First-principles data

According to GGA-PBEsol, Li2FeNiO4 (I-4m2) (-0.8% biaxial strain in the (110) plane) has a near-E<sub>F</sub> spin polarization of -49.97 %, a highest spin moment of any atom of 2.705 μB, an elastic strain energy of 1.044 meV atom⁻¹ and an average in-plane normal stress (+ tensile, − compressive) of -2.088 GPa.

According to GGA-PBEsol, a sheet of SnSSe has a ΔE<sub>f</sub> of -0.37 eV atom⁻¹.

According to GGA-PBE, Cu<sub>2</sub>AlGaS<sub>4</sub> (I-4) ((001) in-plane biaxial strain of -1%) has a relative change in the (001) interplanar spacing of 1.151 %.

According to WC, a sheet of WS2 (+2% biaxial strain in its plane) has an electron affinity χ of 4.18 eV.

According to PET-OMat-S+D3(BJ) (machine-learned potential), PtO2 (P63mc) has a volume per atom of 12.0 Å^3/atom.

According to rSCAN, BaZrGe2 (Pmn21) (+2% uniaxial strain along [010]) has a DOS near E<sub>F</sub> (about ±0.2 eV) of 0.530 states/eV per atom.

According to vdW-DF, cubic BaPbO3 (Pm-3m) (remark: doubtful) has a DOS near E<sub>F</sub> (about ±0.2 eV) of 0.228 states/eV per atom.

According to GGA-PBEsol, cupric oxide (CuO) (P4<sub>2</sub>/mmc) ((001) in-plane biaxial strain of -4.5%) has a computed VBM–CBM gap of 0.00 eV.

At the GGA-PBE level, IrCuAl<sub>2</sub> (P4/mmm) shows a volume per atom of 13.6 Å^3/atom.

According to LAK, AuAg3Sn4 (P2/m) has a computed VBM–CBM gap of 0.00 eV.

At the PW91 level, wurtzite zinc oxide ((0001) in-plane biaxial strain of +0.75%) shows a volume per atom of 12.3 Å^3/atom. Measurements on unstrained ZnO (P63mc) find a volume of 11.80 Å³/atom (diffraction).

At the r²SCAN level, Ge<sub>7</sub>Si (Cmm2) (+2% equibiaxial strain in (001), other strain components zero) shows an elastic strain energy of 9.770 meV atom⁻¹ and an average in-plane normal stress (+ tensile, − compressive) of 3.527 GPa.

At the GGA-PBEsol level, Ga<sub>5</sub>AlN<sub>6</sub> (P3m1) ((0001) in-plane biaxial strain of +1.2%) shows an elastic strain energy of 4.152 meV atom⁻¹ and an average in-plane normal stress (+ tensile, − compressive) of 4.988 GPa.

According to optB88-vdW, rock-salt hafnium nitride has a DOS near E<sub>F</sub> (about ±0.2 eV) of 0.308 states/eV per atom, a mean Fermi velocity ⟨v<sub>F</sub>⟩ of 10.71 10⁵ m/s, a polycrystalline shear modulus in the Voigt-Reuss-Hill approximation of 159.2 GPa, a polycrystalline Young's modulus (Hill) of 399.9 GPa, a single-crystal elastic constant C11 of 590.7 GPa and a single-crystal elastic constant C12 of 115.2 GPa. As measured, it has a shear modulus of 174 GPa (rock salt), a Young's modulus of 498 GPa (rock salt, orientation average from single-crystal elastic constants), a C11 of 679 GPa (295 K, neutron scattering) and a C12 of 119 GPa (295 K, neutron scattering).

At the GGA-PBEsol level, manganese dioxide (MnO<sub>2</sub>) (Pnnm) shows a volume per atom of 9.0 Å^3/atom. In experiments on MnO2 (P42/mnm), the volume is 9.25 Å³/atom (diffraction).

According to GGA-PBE, CuBiS<sub>2</sub> (P3m1) (under 2 GPa) has a volume per atom of 23.2 Å^3/atom. In experiments on CuBiS2 (Pnma) at ambient pressure, the volume is 21.81 Å³/atom (diffraction).

At the LDA level, B1 lithium chloride (remark: without LO-TO splitting) shows a highest phonon wavenumber at q = 0 (without LO–TO splitting) of 229 cm⁻¹. Experiment gives LiCl (Fm-3m) a highest zone-centre phonon of 201 cm⁻¹ (film, far-infrared transmission).

At the GGA-PBEsol level, GeSnO<sub>4</sub> (Cmmm) shows a volume per atom of 10.8 Å^3/atom.

According to SevenNet-l3i5 (machine-learned potential), GaNbC2 (P63mc) has a ΔE<sub>f</sub> of 0.29 eV atom⁻¹.

At the r²SCAN level, NiAl<sub>2</sub> (Immm) ((001) in-plane biaxial strain of -2.4%) shows a DOS near E<sub>F</sub> (about ±0.2 eV) of 0.303 states/eV per atom, a mean Fermi velocity ⟨v<sub>F</sub>⟩ of 6.662 10⁵ m/s, an elastic strain energy of 5.679 meV atom⁻¹ and an average in-plane normal stress (+ tensile, − compressive) of -2.118 GPa.

At the r²SCAN level, titanium dioxide (TiO<sub>2</sub>) (P3<sub>1</sub>21) (uniaxial strain ∥ [11-20]: +1%) shows an effective mass of electrons of 1.21 mₑ. Measurements on unstrained TiO2 (anatase, I41/amd) find an electron mass of 1 m_e (approximate).

At the GGA-PBEsol level, NiCo2S4 (Fd-3m) shows a lattice constant a of 9.196 angstrom, a ρ of 5.207 g/cm³, an average nearest-neighbor distance of 2.159 angstrom, a shortest S–X distance (X in the first shell) of 2.136 angstrom and a d<sub>max</sub> from S to its first coordination shell of 2.219 angstrom. Experimentally, it has a = 9.392 Å (powder).

According to HSE, cubic perovskite lanthanum aluminate ((001) in-plane biaxial strain of +1.5%) has a computed VBM–CBM gap of 4.63 eV. When unstrained LaAlO3 (perovskite) is measured, the band gap is 5.6 eV (d-state bandgap).

At the PET-MAD-S 1.6 (machine-learned potential) level, Ba<sub>2</sub>ZrTiO<sub>6</sub> (P4/mmm) (under 10 GPa) shows a volume per atom of 13.1 Å^3/atom.

According to GGA-PBEsol, orthorhombic MgSiN2 (Pna21) (+2.4% biaxial strain in the (010) plane, other dimensions held) has a lowest Γ-point phonon frequency excluding acoustic modes (imaginary reported as negative) of 207.8 cm⁻¹ and a relative permittivity ε<sub>r</sub> (electronic contribution, averaged over directions) of 4.497.

According to optB86b-vdW, silicon carbide (SiC) (P6<sub>3</sub>/mmc) has an effective mass of electrons of 0.41 mₑ. Measurements on SiC (alpha, wurtzite, P63mc) find an electron mass of 0.6 m_e (300 K).

At the GGA-PBE level, FePt<sub>2</sub> (P-3m1) shows a DOS near E<sub>F</sub> (about ±0.2 eV) of 0.769 states/eV per atom, a mean Fermi velocity ⟨v<sub>F</sub>⟩ of 5.014 10⁵ m/s, a near-E<sub>F</sub> spin polarization of -37.12 % and a highest spin moment of any atom of 3.072 μB.

At the GGA-PBE level, rock-salt lead selenide (Fm-3m) ((001) in-plane biaxial strain of +0.8%) shows a computed lowest direct band-gap energy E<sub>dir</sub> of 0.471 eV. As measured, unstrained PbSe (rocksalt, Fm-3m) has a smallest direct gap of 0.29 eV (300 K).

According to LDA, ZrNb5N6 (Cmmm) has a DOS near E<sub>F</sub> (about ±0.4 eV) of 0.457 states/eV per atom.

According to AM05, WNbCN (I-4m2) has a DOS near E<sub>F</sub> (about ±0.2 eV) of 0.502 states/eV per atom.

At the GGA-PBE level, Sc<sub>2</sub>AgCuCl<sub>8</sub> (P-4) ((110) in-plane biaxial strain of +4.5%) shows an effective mass of electrons of 1.21 mₑ.

According to GGA-PBEsol, Mo2As2O (R-3m) (+3% uniaxial strain along [0001]) has a DOS near E<sub>F</sub> (about ±0.2 eV) of 0.745 states/eV per atom, an elastic strain energy of 8.883 meV atom⁻¹ and a uniaxial stress (tension positive) of 4.612 GPa.